YOF (R-3m): calculated and measured properties

Formation energy
- lab: -1235 kJ/mol, or -4.266 eV/atom (formation enthalpy, powder, 298 K, oxide melt drop solution calorimetry)
- calculated, r2SCAN+rVV10: -4.14 eV/atom

Volume
- lab: 13.10 Å³/atom (diffraction)
- calculated, r2SCAN+rVV10: 14.16 Å³/atom

Density
- lab: 5.23 g/cm³ (rhombohedral, powder, X-ray density, X-ray diffraction)
- calculated, r2SCAN+rVV10: 4.84 g/cm³